Simulation summary

Cd₄Hg₂Se₂TeS₃ in C2, #5, under 6 GPa pressure by LDA -> calculated minimum direct band gap 0.171 eV
Mg₂ZrTiO₆ in C2/m, #12 by GGA-PBEsol -> frequency of the lowest Γ-point optical mode (negative values denote imaginary frequencies) -128.7 1/cm, direction-averaged optical dielectric constant 5.317, direction-averaged n(0) 2.306
cubic CaSiO3 perovskite in Pm-3m, +1% uniaxial strain along [001] by r²SCAN (remark: without LO-TO splitting) -> highest-frequency Γ mode without LO–TO splitting 746 1/cm
Hf₂AuNi in Amm2, #38 by GGA-PBEsol (remark: without LO-TO splitting) -> highest-frequency Γ mode without LO–TO splitting 180 1/cm
RbScO₂ in P6₃/mmc, #194, uniaxial strain ∥ [11̄00]: +1% by HSE06 -> frequency of the lowest Γ-point optical mode (negative values denote imaginary frequencies) 67.38 1/cm
La2MnO4 in I4/mmm by HSE12 -> cell volume per atom 14 Å^3/atom
Hf₃SnH in Pm3̄m, #221 by BEEF-vdW -> frequency of the lowest Γ-point optical mode (negative values denote imaginary frequencies) 118.9 1/cm
Hf4VRu in P4/mmm by GGA-PBEsol (remark: not the ground state) -> bulk modulus K 129 GPa
Mg₂SeCl₂ in P3̄m1, #164 by TM -> calculated minimum direct band gap 3.413 eV
KVBr4Cl2 in I-4m2 by LDA -> mh* (harmonic average over directions) 1.247 m0, ω_max(Γ) of the simulation cell 390.0 1/cm
HfZrMoCu in P4mm, #99 by GGA-PBEsol -> product of resistivity and electron mean free path, averaged over directions 9.332 10⁻¹⁶ Ω m², in-plane ρλ product 8.864 10⁻¹⁶ Ω m², ρ0λ along c 10.44 10⁻¹⁶ Ω m², ν_VRH 0.345, longitudinal sound velocity vl (polycrystalline) 4.508 km/s, polycrystalline transverse sound velocity 2.195 km/s
Pb5S4Se in I4/mmm by r²SCAN -> calculated minimum direct band gap 0.639 eV
ZrIr₂Co in C2/m, #12 by HISS -> calculated bandgap energy 0.0 eV
AgZnAlSe₃ in Cm, #8 by r²SCAN+D3(BJ) -> mh* (harmonic average over directions) 0.913 m0
ZrHfMo in I4mm by GGA-PBEsol -> frequency of the lowest Γ-point optical mode (negative values denote imaginary frequencies) 94.25 1/cm
Sr₃Al₂MoO₉ in P3̄m1, #164 by GGA-PBEsol -> bulk modulus K 171 GPa
At2I in C2 by LDA -> polycrystalline shear modulus in the Voigt-Reuss-Hill approximation 5.97 GPa, Hill-averaged Young's modulus 15.77 GPa, ν_VRH 0.321
Ti5Cr in P4/mmm by r²SCAN+rVV10 -> mean density of states in a window of roughly ±0.2 eV centred on EF 1.625 states/eV per atom
TiZrSSe₃ in P3m1, #156, cell parameters taken from TiMoSSe₃ by GGA-PBEsol -> mean density of states in a window of roughly ±0.2 eV centred on EF 0.374 states/eV per atom
MgFe2O3 in C2/m by r²SCAN+SOC (remark: not the ground state) -> calculated bandgap energy 0.5 eV
MgHgSn₂As₂P₂ in C2, #5 by r²SCAN -> mean As–neighbor distance (4 nearest neighbors) 2.625 Å, mean P–neighbor distance (4 nearest neighbors) 2.547 Å
HfSnPtSeS₅ in P1, #1 by r²SCAN (remark: doubtful: it includes the strain energy of another functional's geometry) -> enthalpy of mixing ΔH_mix from the P312 end members HfSnPtS₆ and HfSnPtSe₆ -1.199 meV per atom
cubic ZnTe, -0.5% equibiaxial strain in (001) by mBEEF -> cell volume per atom 29 Å^3/atom; vs experiment: unstrained ZnTe (F-43m): volume 28.22 Å³/atom (diffraction)
ScY₄N₅ in I4/m, #87 by GGA-PBEsol -> elastic tensor component C44 129.5 GPa, ν_VRH 0.201, longitudinal sound velocity vl (polycrystalline) 7.854 km/s, polycrystalline transverse sound velocity 4.803 km/s, Debye temperature from elastic constants 659.6 K